Calculated properties

3R-MoS2 (space group R3m, rhombohedral) by GFN1-xTB (tight binding) (remark: doubtful: it relaxed to a cell whose proportions differ from the given one's by over 8%) => volume 17.8 Å³/atom; vs measured: volume 17.73 Å³/atom (diffraction)
PdFeZr2 (space group P4/mmm, tetragonal) by DFT-PBEsol => volume 16.8 Å³/atom
Sn2Cd2MgSe5 (space group R3m, rhombohedral) by PET-OMat-S (machine-learned potential) => volume 24.8 Å³/atom
ZnAgAsO4 (space group I-4, tetragonal) by MACE-MPA-0 (machine-learned potential) => volume 15.7 Å³/atom
NiTiHf2 (space group P4mm, tetragonal) by mBEEF => volume 17.1 Å³/atom
WZr5 (space group C2/m, monoclinic) by DFT-PBEsol => volume 20.9 Å³/atom
cubic BN, +2.4% uniaxial strain along [111] by CHGNet 0.3.0 (machine-learned potential) => volume 6.0 Å³/atom; vs measured: unstrained BN (F-43m): volume 5.91 Å³/atom (diffraction)
BaAg2S2 (space group I41/amd) by DFT (r2SCAN) => volume 26.8 Å³/atom; vs measured: BaAg2S2 (P-3m1): volume 23.97 Å³/atom (diffraction)
Al3InP2SbAs (space group Amm2, orthorhombic) by DFT (LDA) => volume 23.6 Å³/atom
Cu2GeTe3 (space group Imm2, orthorhombic), -1% biaxial strain in the (010) plane by r2SCAN+SOC => volume 26.5 Å³/atom
SnZnAu2S3Se (space group P1, triclinic) by DFT-PBEsol => volume 22.4 Å³/atom
PdSe2 (space group Pbca, orthorhombic), +1% uniaxial strain along [100] by optB86b-vdW => volume 20.1 Å³/atom; vs measured: unstrained PdSe2 (Pbca): volume 21.20 Å³/atom (diffraction)